Simulation summary

formula; space group; system; functional; remark; result; measured
Zr2NiAl8; No. 123; -; TM; -; density of states within about 0.4 eV of the Fermi energy 0.391 states/eV per atom; -
stishovite (SiO2); -; (100) face, 8.4 Å thick film; PBEsol; -; calculated smallest valence-to-conduction band gap at the same k-point 4.579 eV; bulk SiO2 (P42/mnm): optical gap = 8.75 eV (single crystal, 290 K, optical absorption threshold)
HfZr2N3; No. 11; -; HISS; -; mean atomic volume 11.7 A^3/atom; -
K2NaInSb2; No. 64; neutral indium monovacancy (VIn), 24 atoms/cell; r2SCAN; -; "mean radial shift ⟨Δr⟩ of the defect's first neighbours (negative if inward) 0.104 Å; max. displacement of host atoms 0.242 Å"; -
UPt2Si2; No. 69; -; BEEF-vdW; -; maximum local spin moment 2.262 μB; UPt2Si2 (P4/nmm): ordered moment = 1.93 μB (for U, the component along c, beside a modulation of 0.72 μB, at 2.3 K, by neutron diffraction, on a single crystal)
YFBr2; No. 194; 2D slab, 3-layer; HSE06+D3; -; calculated band-gap energy 5.19 eV; -
HCrO2; No. 9; neutral interstitial hydrogen (H_i), 32 atoms/cell; r2SCAN; doubtful; "total magnetic moment per cell 0.414 μB; maximum local spin moment 2.821 μB"; -
Mg2Cd2HgTe5; No. 44; -; PBEsol; -; mean atomic volume 33.9 A^3/atom; -
Mn3Fe3Ni4; No. 123; (110) face, 6.9 Å thick film; r2SCAN; doubtful: it includes the strain energy of another functional's geometry; specific surface energy 1.78 J/m2; -
LaYO3; No. 156; neutral oxygen monovacancy (VO) (3-fold site), supercell size: 30 atoms, reference: pure elements; WC; doubtful: it includes the strain energy of another functional's geometry; formation enthalpy 6.59 eV; -
Ag10AlCd; No. 12; -; WC; doubtful: it includes the strain energy of another functional's geometry; ΔH_mix relative to Ag5Al (C2/m) and Ag5Cd (C2/m) 1.183 meV atom⁻¹; -
Hf2N2O; P21/m; (010) surface, 3.4 Å film; r2SCAN; -; specific surface energy 1.44 J/m2; -